First-principles data

[DFT (PBE)] tetragonal CdZnLi2P2 (P-4m2, no. 115), +1% uniaxial strain parallel to [100] (remark: without LO-TO splitting): highest zone-center phonon frequency = 364 cm-1
[PET-OMat-S (machine-learned potential)] orthorhombic nickel monosilicide (Pmmn, no. 59), +1.5% equibiaxial strain in (001), other strain components zero (remark: without LO-TO splitting): highest zone-center phonon frequency = 400 cm-1; vs lab value: NiSi (Pnma): highest zone-centre phonon 398 cm⁻¹ (film, Raman scattering at room temperature)
[SevenNet-l3i5 (machine-learned potential)] Sn5S3Te2 (R-3m) (remark: without LO-TO splitting): highest zone-center phonon frequency = 209 cm-1
[SevenNet-0 (machine-learned potential)] tetragonal Ni3Co3Fe2 (P4mm, no. 99) (remark: without LO-TO splitting): highest zone-center phonon frequency = 251 cm-1
[PET-MAD-S 1.6 (machine-learned potential)] tetragonal PbCdAs2 (P-4m2, no. 115), under 2 GPa (remark: without LO-TO splitting): highest zone-center phonon frequency = 210 cm-1
[PET-MAD-S 1.6 (machine-learned potential)] tetragonal ZnBa3P2S (P4/mmm, no. 123), under 1.5 GPa (remark: without LO-TO splitting): highest zone-center phonon frequency = 424 cm-1
[SevenNet-0+D3(BJ) (machine-learned potential)] rhombohedral ZrMg2SiO6 (R3, no. 146) (remark: without LO-TO splitting): highest zone-center phonon frequency = 704 cm-1
[DFT (PBE)] B2 PdAl, -1.6% uniaxial strain parallel to [110] (remark: without LO-TO splitting): highest zone-center phonon frequency = 235 cm-1
[DFT (PBEsol)] trigonal MgHg2Te3 (P3m1, no. 156) (remark: without LO-TO splitting): highest zone-center phonon frequency = 247 cm-1
[GFN1-xTB (tight binding)] CGeSi4 (Imm2) (remark: without LO-TO splitting): highest zone-center phonon frequency = 509 cm-1
[DFT (LDA)] B2 cobalt monoaluminide, ε_biax = -1% in the (001) plane (remark: without LO-TO splitting): highest zone-center phonon frequency = 358 cm-1
[DFT (r2SCAN)] trigonal Cd2SSe (P3m1, no. 156) (remark: without LO-TO splitting): highest zone-center phonon frequency = 291 cm-1
[DFT (PBE)] tetragonal GaTlF4 (I-4m2, no. 119) (remark: without LO-TO splitting): highest zone-center phonon frequency = 577 cm-1
[DFT (PBEsol)] TlGaS2, sheet, +1% biaxial strain in its plane (remark: without LO-TO splitting): highest zone-center phonon frequency = 304 cm-1
[PET-OMat-S (machine-learned potential)] orthorhombic Zn3Cd2Mg3Te8 (Cmm2, no. 35) (remark: without LO-TO splitting): highest zone-center phonon frequency = 272 cm-1
[PET-MAD-S 1.6 (machine-learned potential)] tetragonal HfTeF2 (P4/mmm, no. 123), ε_biax = -1% in the (001) plane (remark: without LO-TO splitting): highest zone-center phonon frequency = 437 cm-1